1. AgErTe2 (P-42_1m): Boltzmann equation in r2SCAN+rVV10 off-diagonal fraction κOD/κL at 300 K (BTE, r2SCAN) 12.00 %, lattice thermal conductivity anisotropy κ_max/κ_min at 300 K (dispersion-corrected r2SCAN) 1.05, smallest principal value of the lattice thermal conductivity tensor at 300 K from r²SCAN with van der Waals interactions 1.20 W m-1 K-1, mean phonon Γ/ω (r2SCAN+vdW, 300 K) 4.8 %, average κL at 300 K (BTE, r2SCAN) 1.24 W m-1 K-1
2. OsAs4 (C2/m): HSE06 theoretical Eg (direct) 0.57 eV
3. Zn4MgSe5 (I-4), temperature: 300: derived from AMSET without the carriers' screening of phonons (r2SCAN's bands fitted to HSE06's, with spin-orbit coupling), and from the phonons' Boltzmann equation (r2SCAN) n-type zT_max at 600 K with κ_lat extrapolated from 300 K 0.0392
4. BeSnAsP (Cc), temperature: 300: Boltzmann equation in the hybrid HSE06 average κL at 300 K (HSE06, BTE) 30.58 W m-1 K-1, HSE06-BTE phonon thermal conductivity at 300 K, minimised over all directions 29.19 W m-1 K-1, max-to-min anisotropy ratio of the phonon thermal conductivity at 300 K from HSE06 BTE calculations 1.10, average fractional linewidth Γ/ω at T = 300 K from the HSE06 phonon BTE 0.40 %, off-diagonal share of the lattice thermal conductivity at 300 K in an HSE06 BTE calculation 0.00 %
5. Rb2PaF7 (C2/c): r2SCAN+rVV10 average volume per atom 16.1 Å³ per atom [experiment: volume 16.35 Å³/atom (100 K, diffraction)]
6. In3Co2Hf3 (P-62m): r2SCAN, with independent particles film extinction coefficient at 365 nm 2.80, film refractive index at 365 nm 2.72
7. Cu3SiTe4 (I-42m): r2SCAN+rVV10 lowest plasma frequency ωp along any direction 3.13 eV, maximum plasma frequency over all directions 3.19 eV, ħω_p,a 3.19 eV, ωp,b 3.19 eV, c-axis plasma frequency 3.13 eV, RMS Fermi velocity vF,rms 4.42 10⁵ m/s
8. Mn2CaO4 (Fddd): r2SCAN+U maximum atomic magnetic moment μ_max 3.30 Bohr magnetons, volume magnetization μ0M 0.00 T, energy of the lowest non-ferromagnetic order relative to the ferromagnetic state -52 meV per magnetic atom [experiment: Mn2CaO4 (orthorhombic, Pbcm): ordered moment 3.6 μB (for Mn, 4.2 K)]
9. Mg3TeO6 (R-3): Boltzmann equation in r2SCAN off-diagonal fraction κOD/κL at 300 K (BTE, r2SCAN) 7.18 %, highest-to-lowest directional ratio of lattice thermal conductivity κl at 300 K obtained by solving the BTE with r2SCAN force constants 1.00, 300 K lattice thermal conductivity (LTC) in the lowest-κ direction from r2SCAN Boltzmann transport calculations 8.41 W m-1 K-1, mean relative phonon linewidth at 300 K (BTE, r2SCAN) 1.64 %, average lattice thermal conductivity at 300 K (r2SCAN) 8.42 W m-1 K-1
10. Zr4CuO2 (Cmcm), (001) surface: r2SCAN surface energy γ 1.60 J/m^2
11. W2LuLiO8 (P2/c): BSE on r2SCAN O K-edge linear dichroism 2.45 Mb, energy of the first O K-edge peak below the conduction band minimum (BSE) 1.4 eV
12. zavaritskite (BiOF) (P4/nmm): r2SCAN+rVV10 ρ 9.45 g/cm³, E_compound − E_competing phases -33 meV/atom, cohesive energy Ec 4.11 eV atom⁻¹ [experiment: density 9 g/cm³ (zavaritskite, synthetic)]
13. AlSc3N2 (P6_3/mmc): linear response in r2SCAN total EPC strength 0.48
14. GaP3O9 (Cc): HSE06 theoretical energy band gap 7.26 eV
15. A15 OsMo3: r2SCAN ρ 12.94 g/cm³, E_compound − E_competing phases 22 meV/atom, cohesive energy Ec 6.21 eV atom⁻¹, electronic density of states at the Fermi level N(EF) 0.91 per eV per atom [experiment: density 13.1 g/cm³ (approximate)]
16. GaFe15Ge4 (P4/mmm): r2SCAN theoretical energy band gap 0.00 eV